DFT results

| formula | space group | system | method | remark | result | experiment |
|---|---|---|---|---|---|---|
| Ga4Se3S | #156 | - | PET-OMAD-S+D3(BJ) (machine-learned potential) | - | stiffness matrix element C44 14.86 GPa; ν_VRH 0.238 | - |
| TiWS2Se2 | - | isolated sheet | DFT-PBEsol | - | E_f -0.86 eV/atom | - |
| BaCaZr2O6 | Amm2 | - | DFT-PBE | doubtful | d_avg (Ca site to first-shell neighbours) 2.309 Å | - |
| BaPbZr2O6 | #123 | - | DFT (LDA) | - | cell volume per atom 14.2 Å³/atom | - |
| ZrCdH3 | #63 | - | PW91 | - | N(E) within ~0.2 eV of E_F 0.249 states/eV per atom | - |
| TiFeO3 | R3c | at 5 GPa | DFT-PBEsol | - | cell volume per atom 9.9 Å³/atom | TiFeO3 (R-3) at ambient pressure: volume = 10.53 Å³/atom (diffraction) |
| HfMoO5 | #12 | Cm ordering, 86% unlike pairs | WC | - | hole effective mass m_h* harmonically averaged over directions 1.989 m_e | - |
| tetragonal MoSi2 | - | +1% isotropic strain within the (110) plane | DFT-PBE | - | N(E) within ~0.2 eV of E_F 0.091 states/eV per atom; E(ε) − E(0) 4.193 meV/atom; average in-plane stress (tensile positive) 4.976 GPa | - |
| L21 Cu2NiSn | - | - | PET-OMat-S (machine-learned potential) | - | cell volume per atom 13.9 Å³/atom | volume = 13.26 Å³/atom (diffraction) |
| SiGe5P8 | #6 | at p = 1.5 GPa | AM05 | - | cell volume per atom 21.9 Å³/atom | - |
| GeSi9C2 | #6 | uniaxial [100] strain of +1% | DFT-PBEsol | - | unit cell dimension a 6.333 Å; lattice parameter b 3.534 Å; lattice parameter c 8.758 Å; density 2.960 g/cm3; nearest-neighbor distance averaged over all atoms 2.089 Å; shortest C–X distance (X in the first shell) 1.915 Å | - |
| half-Heusler ScPtSb | - | - | DFT (LDA) | - | calculated minimum direct band gap 0.490 eV | - |
| Sn2SbNbO6 | #25 | - | DFT-PBE | - | N(E) within ~0.2 eV of E_F 0.235 states/eV per atom | - |
| InGaSSe | P3m1 | +3.6% biaxial strain in the (0001) plane, other dimensions held | DFT (LDA) | doubtful: the gap is so narrow that the bands may be crossed or inverted | calculated minimum direct band gap 0.181 eV | - |
| MgZnSi2O6 | #8 | uniaxial [010] strain of +2% | DFT-PBEsol | - | unit cell dimension a 12.60 Å; lattice parameter b 2.956 Å; lattice parameter c 5.601 Å; density 3.915 g/cm3; nearest-neighbor distance averaged over all atoms 1.711 Å; shortest Si–X distance (X in the first shell) 1.603 Å | - |
| Fe6GaSn | #187 | AFM stacking of FM (0001) layers | DFT-r2SCAN | - | total magnetic moment per atom 0.09 μB/atom | - |
| NaNO2 | #44 | uniaxial [001] strain of +1.6% | DFT-PBEsol | - | unit cell dimension a 3.533 Å; lattice parameter b 5.407 Å; lattice parameter c 5.610 Å; density 2.138 g/cm3; nearest-neighbor distance averaged over all atoms 1.565 Å; shortest O–X distance (X in the first shell) 1.267 Å | NaNO2 (Imm2): a = 3.502, b = 5.379, c = 5.521 Å (30 K, diffraction, on the paper's own axes); unstrained NaNO2 (β, Imm2): density = 2.168 g/cm³ (298 K) |
| Pb2SSe | #166 | +0.5% isotropic strain within the (0001) plane | HSE06@PBE | - | calculated energy band gap 0.56 eV | unstrained PbS0.5Se0.5 (alloy, Fm-3m): band gap = 0.33 eV (300 K) |
| GeSi3 | #44 | - | GW (G0W0 from PBE) | - | calculated energy band gap 0.82 eV | - |
| Cd2SSe | - | isolated sheet | DFT-PBE | without LO-TO splitting | highest-frequency Γ mode without LO–TO splitting 223 cm-1 | - |
| RuCoPt2Si8 | #10 | at p = 2.5 GPa | WC | - | cell volume per atom 14.8 Å³/atom | - |
| diamond (C) | - | +3% isotropic strain within the (001) plane | DFT (LDA) | - | E(ε) − E(0) 35.52 meV/atom; average in-plane stress (tensile positive) 32.66 GPa | - |
| LiCoAs | #129 | - | DFT-PBE | - | N(E) within ~0.2 eV of E_F 0.715 states/eV per atom | - |
| In2Al2BAs5 | #8 | -3% isotropic strain within the (001) plane | DFT-PBEsol | - | cell volume per atom 21.9 Å³/atom | - |